Calculated properties

compound & space group & case & method & remark & result & experiment \\
\hline
HfTi$_3$O$_8$ & Cmmm, no. 65 & - & DFT-r2SCAN & - & calculated largest E$_g$ near the Fermi energy 2.395 eV; calculated HOMO-LUMO energy gap ΔE$_{HL}$ 2.395 eV & - \\
ScInN$_2$ & P4/mmm, no. 123 & (110) slab, 4.6 Å thick & DFT (LDA) & doubtful: it includes the strain energy of another functional's geometry & surface formation energy 1.18 J m⁻² & - \\
K2Pb2PSb & P3m1 & (11-20) surface, 4.4 Å film & DFT (LDA) & doubtful: it includes the strain energy of another functional's geometry & surface formation energy 0.37 J m⁻² & - \\
W4S7Te & P3m1 & Br substituting for S (site 2 of 7), 1 in 21 & DFT (LDA) & - & calculated HOMO-LUMO energy gap ΔE$_{HL}$ 0.000 eV & - \\
HfSnO$_4$ & P2$_1$/m, no. 11 & (100) slab, 11.3 Å thick & TPSS & - & ionization potential (IP) 6.89 eV & - \\
SnSi$_4$C$_3$Ge$_2$ & I$\bar{4}$m2, no. 119 & - & DFT-r2SCAN & doubtful: it includes the strain energy of another functional's geometry & enthalpy of formation 0.37 eV/atom & - \\
sillimanite (Al$_2$SiO$_5$) & Pnma, no. 62 & tin incorporated on the aluminum sublattice (SnAl) (4-fold site), sublattice concentration 1/8 & revPBE+D3(BJ) & - & calculated largest E$_g$ near the Fermi energy 1.967 eV; calculated HOMO-LUMO energy gap ΔE$_{HL}$ 0.602 eV & undoped Al2SiO5 (Pnma): band gap = 9.1 eV (single crystal, XPS valence edge plus core-level electron energy loss onset) \\
HfZr2CN2 & Immm & neutral N vacancy, 30-atom cell, from the pure elements & DFT-r2SCAN & doubtful: it includes the strain energy of another functional's geometry & E$_{form}$ 3.66 eV & - \\